Simulation summary

r²SCAN+rVV10 predicts that NaH2BS3O12 [C2, #5] has an E_form of -1.55 eV per atom.

DFT (r2SCAN) predicts that TmMg5Tl3 [I4mm] has an E_form of -0.10 eV per atom.

DFT (r2SCAN) predicts that YMn2H6 [F-43m, #216] has an E_form of -0.38 eV per atom.

r²SCAN+rVV10 predicts that Cs2AuSbBr6 [Fm-3m, #225] has an E_form of -1.12 eV per atom.

In experiments on MnBi (P63/mmc), the formation enthalpy is -19.7 kJ/mol. r²SCAN+rVV10 predicts that MnBi [P4/nmm, #129] has an E_form of 0.23 eV per atom.

DFT (PBEsol) gives RaBa3Ta2O9 [P321, #150] an E_form of -2.98 eV per atom.

DFT (r2SCAN) predicts that Zn2NBr [Pna21, #33] has an E_form of -0.52 eV per atom.

DFT (r2SCAN) gives SrOs2O6 [Amm2] an E_form of -1.63 eV per atom.

r²SCAN+U gives MgMn2O4 [I41/a, #88] an E_form of -2.32 eV per atom.

DFT (PBE) gives YNiSnH [Pnma, #62] an E_form of -0.64 eV per atom.

r²SCAN+rVV10 gives Pt3BrCl5 [Cm] an E_form of -0.48 eV per atom.

DFT (r2SCAN) gives FeNiSi2 [P1, #1] an E_form of -0.39 eV per atom.